With DFT-PBEsol, we obtain for a Bi atom occupying a Sn lattice site (BiSn) in SnY2Te4 (P-1) (1/5 substitution) (remark: doubtful) a substitution energy of 0.51 eV.
Calculations on a neutral Ge antisite on the As site (GeAs) (5-fold site) in Cu4Sr2GeAs3 (P-4m2) (30 atoms per supercell, pure elements as reference) with DFT (r2SCAN) yield a formation energy of 0.95 eV.
Calculations on ZrAg2Sr2S5 (C2/m) with hybrid DFT (HSE06) yield a formation energy of -1.48 eV/atom.
Calculations on PtRh2ScB (P4/mmm) with DFT-PBEsol yield a density of states within about 0.4 eV of the Fermi level of 0.163 states/eV per atom.
Calculations on a neutral In interstitial in Y6In2CO (Fm-3m) (30-atom cell, from the pure elements) with PET-OMAD-S (machine-learned potential) yield a formation energy of 3.25 eV.
With hybrid DFT (HSE06), we obtain for ordered Pd3Se0.5S0.5 (Amm2) a volume of 16.1 Å³/atom.
Calculations on a Mg atom occupying an Ag lattice site (MgAg) (next to 12 Ag) in Cu4Ag3 (R-3m) (8.33% Mg-doped) with vdW-DF2 yield a density of states within about 0.4 eV of the Fermi level of 0.278 states/eV per atom.
With DFT (r2SCAN), we obtain for a Sb atom occupying a Bi lattice site (SbBi) in Bi2OS2 (Ibam) (1/12 substitution) a calculated widest gap near the Fermi level of 1.720 eV and a calculated gap between filled and empty levels of 1.720 eV. In experiments on Bi2OS2 (P4/nmm), the optical gap is 0.99 eV (from a Tauc plot that assumes a direct transition, at an unstated temperature, by diffuse reflectance, on a powder).
With EAM (force field), we obtain for the Mo8W2Ta(110) surface (C2/m) (8.3-Å-thick slab) a surface energy of 2.68 J/m2.
Calculations on a neutral Sb vacancy (VSb) in Ti6CSb2 (P-62m) (27 atoms per supercell, pure elements as reference) with PET-OMat-S (machine-learned potential) yield a formation energy of 3.03 eV.
With r2SCAN+rVV10, we obtain for a N atom occupying a C lattice site (NC) (site 3 of 3) in AlRuTi5C3 (R3m) (1/12 substitution) a density of states within about 0.4 eV of the Fermi level of 0.440 states/eV per atom.
With DFT-PBEsol, we obtain for Ba3Rh3Cu2IrSn6 (F222) (remark: doubtful: it relaxed to a cell whose proportions differ from the given one's by over 8%) a density of states within about 0.4 eV of the Fermi level of 0.625 states/eV per atom and an energy of mixing from BaRhIrSn2 and BaRhCuSn2 in the I-4m2 structure of -1.406 meV/atom.
With DFT-PBEsol, we obtain for a Sb atom occupying a S lattice site (SbS) (5-fold site) in NpS2 (P4/nmm) (6.25% Sb-doped) a lattice constant a of 3.915 Å, a lattice constant c of 7.452 Å, a mean distance from the doped site to its 5 nearest neighbours of 2.963 Å and a change in volume per atom of 3.018 %.
With OFR2, we obtain for the (100) surface of TaIrO4 (C2/m) (11.9 Å film) an electron affinity of 5.34 eV.
Calculations on a Fe atom occupying a Mg lattice site (FeMg) in Sc3MgS (Pm-3m) (1/8 substitution) with PET-OMat-S (machine-learned potential) yield a substitution energy of 1.34 eV.
With DFT (r2SCAN), we obtain for a neutral Ta vacancy (VTa) (site 2 of 2) in MoWTaP3 (Pmm2) (48 atoms per supercell, pure elements as reference) a formation energy of 3.27 eV.
Calculations on a neutral Ga self-interstitial (Ga_{i}) in Ga2Ba3 (P4/mbm) (Ba-rich limit, 30-atom supercell) with DFT-PBEsol yield a formation energy of 0.45 eV.
With DFT-PBEsol, we obtain for AlZn2Mg2 (P4/mbm) a density of states within about 0.2 eV of the Fermi level of 0.383 states/eV per atom.
Calculations on a neutral Sn vacancy (VSn) (site 1 of 3) in ordered Sn0.6Ge0.4 (I-4m2) (30 atoms/cell) with DFT-PBEsol yield a density of states within about 0.4 eV of the Fermi level of 0.261 states/eV per atom.
With DFT-PBEsol, we obtain for the ordered Ta0.5Nb0.5W(110) surface (P4/mmm) (4.5-Å-thick slab) (remark: doubtful) a density of states within about 0.2 eV of the Fermi level of 1.426 states/eV per atom.
With DFT (r2SCAN), we obtain for the (101) surface of α-cristobalite GeO2 (P41212) (12.3 Å film) an electron affinity of 4.91 eV.
Calculations on a free-standing 2D crystal of ordered GeSe0.375S0.125Te0.5 with DFT-PBEsol (remark: doubtful) yield an ionization energy of 4.19 eV.
Calculations on HfSi2 (P21/m) with DFT (r2SCAN) yield a volume of 16.2 Å³/atom. In experiments on HfSi2 (Cmcm), the volume is 16.23 Å³/atom (diffraction).
With DFT (LDA), we obtain for Cu2C3S3 (P-1) a density of states within about 0.4 eV of the Fermi level of 0.242 states/eV per atom.